Calculated properties

| formula | symmetry | case | method | remark | result | experiment |
|---|---|---|---|---|---|---|
| lead strontium tin oxide PbSrSn$_2$O$_6$ | No. 225 | - | GGA-PBE | - | VRH shear modulus G 85.08 GPa; E$_{Hill}$ 213.8 GPa; C$_{11}$ 270.8 GPa; C$_{12}$ 84.39 GPa; C$_{44}$ 80.06 GPa | - |
| CsCl-type IrAl | - | - | PET-OMAD-S (machine-learned potential) | - | VRH shear modulus G 113.7 GPa; E$_{Hill}$ 292.2 GPa; C$_{11}$ 349.3 GPa; C$_{12}$ 165.8 GPa; C$_{44}$ 131.2 GPa; Poisson's ratio from the Hill-averaged bulk and shear moduli 0.285 | - |
| TiMo$_3$ intermetallic | No. 166 | - | MACE-MPA-0 (machine-learned potential) | - | VRH shear modulus G 85.04 GPa; E$_{Hill}$ 229.0 GPa; C$_{11}$ 362.6 GPa; C$_{12}$ 192.4 GPa; C$_{13}$ 199.5 GPa; C$_{33}$ 332.0 GPa | - |
| Ag2CuBr3 | P-3m1 | - | PBE+D3(BJ) | doubtful: the cell is unstable against strain in DFT | VRH shear modulus G 7.33 GPa; E$_{Hill}$ 20.96 GPa; C$_{11}$ 58.83 GPa; C$_{12}$ 41.97 GPa; C$_{13}$ 47.08 GPa; C$_{33}$ 63.35 GPa | - |
| MnFePt$_2$Ni$_4$ intermetallic | No. 25 | - | PET-OMat-S (machine-learned potential) | - | VRH shear modulus G 91.32 GPa; E$_{Hill}$ 234.3 GPa; Poisson's ratio from the Hill-averaged bulk and shear moduli 0.283; polycrystalline longitudinal elastic wave velocity v$_l$ 4.977 km s⁻¹; transverse sound velocity v$_t$ of the polycrystalline aggregate 2.738 km s⁻¹; θ$_D$ from elastic constants 391.1 K | - |
| sodium tin phosphide NaSnP | No. 186 | - | PET-OMAD-S (machine-learned potential) | - | VRH shear modulus G 17.93 GPa; E$_{Hill}$ 44.97 GPa; C$_{11}$ 70.72 GPa; C$_{12}$ 18.95 GPa; C$_{13}$ 15.62 GPa; C$_{33}$ 41.83 GPa | - |
| Ag2Se | Cmcm | started as Cmcm | DFT-LDA | - | VRH shear modulus G 11.60 GPa; E$_{Hill}$ 31.44 GPa; Poisson's ratio from the Hill-averaged bulk and shear moduli 0.355; polycrystalline longitudinal elastic wave velocity v$_l$ 2.562 km s⁻¹; transverse sound velocity v$_t$ of the polycrystalline aggregate 1.216 km s⁻¹; θ$_D$ from elastic constants 148.1 K | Ag2Se (P212121): Debye temperature 141 K (298 K) |
| NaCl-type zinc telluride | - | - | PET-OMAD-S (machine-learned potential) | - | VRH shear modulus G 21.83 GPa; E$_{Hill}$ 58.10 GPa; C$_{11}$ 116.6 GPa; C$_{12}$ 27.48 GPa; C$_{44}$ 12.94 GPa; Poisson's ratio from the Hill-averaged bulk and shear moduli 0.331 | ZnTe (F-43m): shear modulus 23.5 GPa, Young's modulus 61.1 GPa, Poisson's ratio 0.3 |
| B20 NiSi | P213 | - | PET-MAD-S 1.6 (machine-learned potential) | - | VRH shear modulus G 17.20 GPa; E$_{Hill}$ 49.85 GPa; C$_{11}$ 177.1 GPa; C$_{12}$ 157.3 GPa; C$_{44}$ 24.96 GPa; Poisson's ratio from the Hill-averaged bulk and shear moduli 0.449 | NiSi (Pnma): Young's modulus 132 GPa (average in polycrystalline thin film) |
| ordered Sn$_{0.5}$Ge$_{0.25}$Si$_{0.25}$ | No. 115 | - | r²SCAN+rVV10 | - | VRH shear modulus G 39.15 GPa; E$_{Hill}$ 97.13 GPa; C$_{11}$ 121.0 GPa; C$_{12}$ 22.50 GPa; C$_{13}$ 43.74 GPa | - |
| 4H-carborundum | - | - | GGA-PBEsol | - | VRH shear modulus G 185.7 GPa; E$_{Hill}$ 435.8 GPa; C$_{11}$ 496.7 GPa; C$_{12}$ 114.2 GPa; C$_{13}$ 58.33 GPa | Young's modulus 480 GPa (4H, single crystal, 298 K, p-type layer, doubly-clamped beams, resonant beam frequency), C11 507 GPa (4H, 298 K, Brillouin scattering), C12 95 GPa (hexagonal (4H, 6H), single crystal, one value given for both 4H and 6H), C13 52 GPa (4H, 300 K); SiC (alpha, P63mc): shear modulus 192 GPa (293 K) |
| zirconium molybdenum nitride ZrMoN$_2$ | No. 164 | - | GGA-PBEsol | - | VRH shear modulus G 192.6 GPa; E$_{Hill}$ 477.1 GPa; C$_{11}$ 478.2 GPa; C$_{12}$ 180.7 GPa; C$_{13}$ 186.3 GPa; C$_{33}$ 713.7 GPa | - |
| ordered AlP$_{0.5}$As$_{0.5}$ | No. 8 | - | GFN1-xTB (tight binding) | - | VRH shear modulus G 33.67 GPa; E$_{Hill}$ 86.83 GPa; Poisson's ratio from the Hill-averaged bulk and shear moduli 0.289; empirically estimated Vickers hardness 5.084 GPa; polycrystalline longitudinal elastic wave velocity v$_l$ 6.059 km s⁻¹; transverse sound velocity v$_t$ of the polycrystalline aggregate 3.299 km s⁻¹ | - |
| Ga4 In4 S3 Se5 | No. 156 | - | PET-OMat-S+D3(BJ) (machine-learned potential) | - | VRH shear modulus G 16.44 GPa; E$_{Hill}$ 41.66 GPa; C$_{11}$ 76.09 GPa; C$_{12}$ 23.05 GPa; C$_{13}$ 10.84 GPa; C$_{33}$ 41.70 GPa | - |
| B4 zinc monoxide | - | - | DFT-LDA | - | VRH shear modulus G 41.06 GPa; E$_{Hill}$ 113.6 GPa; C$_{11}$ 219.3 GPa; C$_{12}$ 140.1 GPa; C$_{13}$ 126.3 GPa | shear modulus 46.8 GPa (zincite, 298 K, isotropic average), Young's modulus 127 GPa, C11 209.7 GPa (single crystal), C12 121.1 GPa (single crystal, 300 K), C13 104 GPa (zincite, single crystal, 298 K) |
| C4 Ge1 Pb5 | No. 160 | - | PET-OMAD-S (machine-learned potential) | - | VRH shear modulus G 24.35 GPa; E$_{Hill}$ 65.65 GPa; C$_{11}$ 112.5 GPa; C$_{12}$ 51.16 GPa; C$_{13}$ 54.07 GPa; C$_{33}$ 105.4 GPa | - |
| strontium titanium manganese oxide Sr$_2$TiMnO$_6$ | No. 123 | - | PET-OMat-S (machine-learned potential) | not the ground state | VRH shear modulus G 102.5 GPa; E$_{Hill}$ 249.2 GPa; C$_{11}$ 269.2 GPa; C$_{12}$ 79.45 GPa; C$_{13}$ 80.92 GPa; C$_{33}$ 297.8 GPa | - |
| CoPd$_3$Ni$_2$ intermetallic | No. 38 | - | EAM (force field) | - | VRH shear modulus G 47.04 GPa; E$_{Hill}$ 128.6 GPa; Poisson's ratio from the Hill-averaged bulk and shear moduli 0.367; polycrystalline longitudinal elastic wave velocity v$_l$ 4.649 km s⁻¹; transverse sound velocity v$_t$ of the polycrystalline aggregate 2.130 km s⁻¹; θ$_D$ from elastic constants 302.2 K | - |
| TaCoAl$_{10}$ intermetallic | No. 148 | - | PET-OMat-S (machine-learned potential) | - | VRH shear modulus G 54.07 GPa; E$_{Hill}$ 137.8 GPa; C$_{11}$ 159.7 GPa; C$_{12}$ 55.74 GPa; C$_{13}$ 73.04 GPa; C$_{33}$ 200.9 GPa | - |
| S1 Se2 Te1 Zn4 | No. 156 | - | GGA-PBE | - | VRH shear modulus G 25.88 GPa; E$_{Hill}$ 67.12 GPa; C$_{11}$ 91.07 GPa; C$_{12}$ 39.94 GPa; C$_{13}$ 30.91 GPa | - |
| SrSbSe3 | R-3 | - | PET-OMAD-S+D3(BJ) (machine-learned potential) | - | VRH shear modulus G 6.67 GPa; E$_{Hill}$ 18.39 GPa; C$_{11}$ 57.87 GPa; C$_{12}$ 33.39 GPa; C$_{13}$ 11.49 GPa; C$_{33}$ 27.50 GPa | - |
| thallium gallium aluminum phosphide TlGaAlP$_3$ | No. 44 | - | PET-MAD-S 1.6 (machine-learned potential) | - | VRH shear modulus G 39.45 GPa; E$_{Hill}$ 100.3 GPa; Poisson's ratio from the Hill-averaged bulk and shear moduli 0.271; polycrystalline longitudinal elastic wave velocity v$_l$ 5.098 km s⁻¹; transverse sound velocity v$_t$ of the polycrystalline aggregate 2.858 km s⁻¹; θ$_D$ from elastic constants 335.1 K | - |
| Br5 Cs1 I1 Pd1 Rb1 | No. 44 | - | SevenNet-0 (machine-learned potential) | - | VRH shear modulus G 2.53 GPa; E$_{Hill}$ 6.97 GPa; Poisson's ratio from the Hill-averaged bulk and shear moduli 0.376; polycrystalline longitudinal elastic wave velocity v$_l$ 1.732 km s⁻¹; transverse sound velocity v$_t$ of the polycrystalline aggregate 0.771 km s⁻¹; θ$_D$ from elastic constants 77.83 K | - |
| CdI2-type magnesium dibromide | - | - | r²SCAN+D3(BJ) | - | VRH shear modulus G 13.03 GPa; E$_{Hill}$ 32.49 GPa; C$_{11}$ 65.30 GPa; C$_{12}$ 17.72 GPa; C$_{13}$ 7.12 GPa | - |
| Ge2 Si5 Sn5 | No. 25 | - | PET-MAD-S 1.6 (machine-learned potential) | - | VRH shear modulus G 32.21 GPa; E$_{Hill}$ 81.89 GPa; Poisson's ratio from the Hill-averaged bulk and shear moduli 0.271; empirically estimated Vickers hardness 4.863 GPa; polycrystalline longitudinal elastic wave velocity v$_l$ 4.720 km s⁻¹; transverse sound velocity v$_t$ of the polycrystalline aggregate 2.644 km s⁻¹ | - |
| scandium calcium tin oxide Sc$_2$CaSnO$_6$ | No. 146 | - | MACE-MPA-0 (machine-learned potential) | - | VRH shear modulus G 68.75 GPa; E$_{Hill}$ 178.2 GPa; C$_{11}$ 257.4 GPa; C$_{12}$ 119.1 GPa; C$_{13}$ 88.75 GPa; C$_{33}$ 213.8 GPa | - |
| Nb | Im-3m | - | GFN1-xTB (tight binding) | - | VRH shear modulus G 36.04 GPa; E$_{Hill}$ 96.43 GPa; C$_{11}$ 140.9 GPa; C$_{12}$ 78.17 GPa; C$_{44}$ 39.55 GPa; Poisson's ratio from the Hill-averaged bulk and shear moduli 0.338 | shear modulus 37.1 GPa (polycrystal, ultrasonic interferometry), Young's modulus 104 GPa (bcc), C11 246.5 GPa (bcc, single crystal, 300 K), C12 134 GPa (single crystal, 298 K, adiabatic), C44 28.2 GPa (bcc, single crystal, 298 K), Poisson's ratio 0.38 (annealed) |
| magnesium iridium oxide MgIr$_2$O$_4$ | No. 227 | - | MACE-MPA-0 (machine-learned potential) | - | VRH shear modulus G 4.70 GPa; E$_{Hill}$ 13.94 GPa; C$_{11}$ 149.7 GPa; C$_{12}$ 130.8 GPa; C$_{44}$ 2.82 GPa | - |
| diamond-cubic germanium | No. 227 | - | GGA-PBE | - | VRH shear modulus G 44.70 GPa; E$_{Hill}$ 107.2 GPa; C$_{11}$ 104.2 GPa; C$_{12}$ 37.06 GPa; C$_{44}$ 54.15 GPa; Poisson's ratio from the Hill-averaged bulk and shear moduli 0.199 | shear modulus 56.4 GPa (treated as isotropic solid), Young's modulus 138 GPa, C11 129 GPa (diamond), C12 48 GPa (single crystal, 300 K), C44 67.1 GPa (at room temperature, by ultrasonic waves, on a single crystal), Poisson's ratio 0.279 |
| YSc3GaN5 | R3m | - | MACE-MPA-0+D3(BJ) (machine-learned potential) | - | VRH shear modulus G 126.3 GPa; E$_{Hill}$ 312.4 GPa; C$_{11}$ 374.3 GPa; C$_{12}$ 116.2 GPa; C$_{13}$ 97.85 GPa; C$_{33}$ 407.3 GPa | - |
| MgLa$_6$Al intermetallic | No. 123 | - | PET-OMAD-S (machine-learned potential) | - | VRH shear modulus G 13.10 GPa; E$_{Hill}$ 34.91 GPa; C$_{11}$ 50.79 GPa; C$_{12}$ 29.21 GPa; C$_{13}$ 25.63 GPa; C$_{33}$ 49.97 GPa | - |
| rhombohedral sodium hexafluoroarsenate(V) | No. 148 | - | DFT-LDA | doubtful: the cell is unstable against strain in DFT | VRH shear modulus G 14.11 GPa; E$_{Hill}$ 37.98 GPa; C$_{11}$ 56.43 GPa; C$_{12}$ 32.73 GPa; C$_{13}$ 28.05 GPa; C$_{33}$ 81.99 GPa | - |